Calculated properties

formula & symmetry & case & measured & method & remark & calculated optical gap [eV] \\
\hline
InSb2S4Cl & C2/m & geometry optimized at the r²SCAN+rVV10 level & band gap = 1.8 eV (UV-vis diffuse reflectance) & G0W0 and the Wannier-Mott model, for the lowest exciton, which may be dark or indirect & with the binding by the Wannier–Mott model & 2.29 \\
VNa3B6O13 & P2_12_12_1 & single point on the r2SCAN geometry & - & G0W0 and the Bethe-Salpeter equation, for the lowest exciton, which may be dark or indirect & - & 3.37 \\
Ga4SnSe7 & Pc & on the r2SCAN+rVV10 structure & band gap = 2.55 eV & G0W0 and the Wannier-Mott model, for the lowest exciton, which may be dark or indirect & estimated for the indirect exciton, with the direct one at 3.00 eV, and with the binding by the Wannier–Mott model & 2.93 \\
hashemite (CrBaO4) & - & single point on the r2SCAN geometry & band gap = 2.6 eV & G0W0 and the Bethe-Salpeter equation, for the lowest exciton, which may be dark or indirect & - & 2.76 \\
chalcopyrite GaCuS2 & - & single point on the r2SCAN geometry & band gap = 2.5 eV (chalcopyrite, 298 K, direct) & r²SCAN with independent particles and G0W0's gap, where absorption reaches 1 per μm & - & 2.27 \\
IrS2 & Pnma & single point on the r2SCAN geometry & optical gap = 0.9 eV (298 K) & G0W0 and the Wannier-Mott model, for the lowest exciton, which may be dark or indirect & estimated for the indirect exciton, with the direct one at 1.01 eV, and with the binding by the Wannier–Mott model & 0.94 \\
Cs2ZnGe3Te8 & P212121 & on the r2SCAN+rVV10 structure & band gap = 1.07 eV (orthorhombic) & G0W0 and the Wannier-Mott model, for the lowest exciton, which may be dark or indirect & with the binding by the Wannier–Mott model & 1.35 \\
BiTeI & P3m1 & geometry optimized at the r²SCAN+rVV10 level & band gap = 0.36 eV (trigonal polar layered, optical spectroscopy) & G0W0 and the Wannier-Mott model, for the lowest exciton, which may be dark or indirect & with the binding by the Wannier–Mott model & 1.79 \\
seligmannite (CuPbAsS3) & - & single point on the r2SCAN geometry & band gap = 1.33 eV (295 K) & G0W0 and the Wannier-Mott model, for the lowest exciton, which may be dark or indirect & with the binding by the Wannier–Mott model & 1.70 \\
Pb2V2O5(SeO3)2 & P-1 & on the r2SCAN structure & Pb2V2O5(SeO3)2 (triclinic): band gap = 2.39 eV & G0W0 and the Bethe-Salpeter equation, for the lowest exciton, which may be dark or indirect & - & 3.12 \\